Computed values

1. cubic Pd1 Pt3 Sn8 (Pm-3m): PET-MAD-S 1.6 (machine-learned potential) shear modulus (Hill average) 21.43 GPa, Young's modulus (Hill average) 58.96 GPa, highest zone-centre vibration of the computed cell 156.9 cm⁻¹, energy of mixing from PtSn2 and PdSn2 in the Fm-3m structure 4.036 meV/atom, Poisson's ratio (Hill average) 0.376, longitudinal speed of sound in a polycrystal 3.285 km/s
2. chalcopyrite CdSnAs2 (I-42d), Mn substituting for Cd, 1 in 8: AK13 net spin moment of the cell 5.006 μB, largest spin moment on one atom 4.376 μB
3. triclinic Cl1 Lu1 O4 W1 (P-1), neutral vacant Cl site (Va_Cl), 42-atom host supercell, chemical potentials taken from the elemental phases: r2SCAN (remark: doubtful: it includes the strain energy of another functional's geometry) formation energy 3.50 eV
4. trigonal Cs1 F6 Hg1 Na1 (P312): PBEsol density of states within about 0.2 eV of the Fermi level 1.203 states/eV per atom
5. orthorhombic Al2 B2 Fe2 Pd1 (Cmmm), neutral vacant B site (Va_B), periodic cell with 35 atoms: r2SCAN (remark: doubtful) net spin moment of the cell 12.45 μB
6. NbW3S2Se6 (Imm2), neutral Se-on-W antisite (next to 4 S and 2 Se), 24-atom cell: r2SCAN+D3(BJ) mean outward shift of the defect site's first shell of neighbours 0.133 Å, largest shift of a host atom 0.169 Å
7. Pt2Sn3 (P63/mmc), Ag substituting for Sn (10-fold site), 16.7% Ag: r2SCAN density of states within about 0.4 eV of the Fermi level 0.327 states/eV per atom
8. tetragonal Cd1 F2 (P42/mnm): HSE06 theoretical smallest direct gap 4.978 eV [expt.: Cd1 F2 (Fm-3m): smallest direct gap = 8.4 eV]
9. MgV4O10 (P-1): r2SCAN+rVV10 largest spin moment on one atom 0.776 μB
10. Nb4CoAg2 (Cmmm): SOGGA11 volume 16.9 Å³/atom
11. monoclinic F5 K4 Rb1 (C2/m), (010) face, slab thickness = 7.6 Å: HSE06 electron affinity 0.65 eV
12. monoclinic Al8 Cu1 Mo1 Ta1 (Cm), neutral vacant Al site (Va_Al) (next to 8 Al, 2 Cu and 2 Ta), 33-atom host supercell, chemical potentials taken from the elemental phases: MACE-MPA-0 (machine-learned potential) formation energy 1.23 eV
13. tetragonal Ge1 Ir2 La1 (I41/amd): HSE06 formation energy -0.92 eV/atom
14. K6InTe4Cl (P63mc), Sb substituting for Te (4-fold site), 1 in 8: HSE06 theoretical widest gap near the Fermi level 1.800 eV, theoretical gap between filled and empty levels 0.000 eV, net spin moment of the cell 1 μB, largest spin moment on one atom 0.396 μB
15. tetragonal Sn2 V1 (I4/mcm), (101) face, slab thickness = 8.3 Å: r2SCAN theoretical band gap 0.00 eV
16. monoclinic Ag3 Ba1 Ca2 O6 (C2/m): PBEsol formation energy -1.51 eV/atom
17. rhombohedral Ge1 Sb2 Te4 (R3m), Sb-site Ru (Ru_Sb) (site 2 of 2), substituted fraction x = 1/8: r2SCAN+rVV10 (remark: doubtful) net spin moment of the cell 0.281 μB, largest spin moment on one atom 0.062 μB
18. rhombohedral Cd4 Se5 Zn1 (R3m): r2SCAN+D3(BJ) (remark: doubtful: it includes the strain energy of another functional's geometry) formation energy -0.73 eV/atom
19. Ca2Pt3PdZn4 (C222), Ag substituting for Zn (site 2 of 3), 1 in 12: N12 density of states within about 0.4 eV of the Fermi level 0.290 states/eV per atom
20. Zn3S2Se (Cmc21), (110) surface, 11.3 Å film: PBEsol surface energy 0.44 J/m2
21. Hf4RuZn3 (P4/mmm), (110) surface, 11.5 Å film: HSE06 (remark: doubtful: it includes the strain energy of another functional's geometry) surface energy 1.94 J/m2
22. trigonal Co2 Rh7 (P-31m): SevenNet-l3i5 (machine-learned potential) (remark: not the ground state) bulk modulus 214 GPa
23. monoclinic Cu1 Sb3 Sn2 (Cc), Sn-site In (In_Sn) (site 2 of 2), substituted fraction x = 1/12: HSE06 density of states within about 0.4 eV of the Fermi level 0.151 states/eV per atom
24. tetragonal Ca4 Ga8 Ge1 Sn3 (I4/mmm): r2SCAN volume 21.9 Å³/atom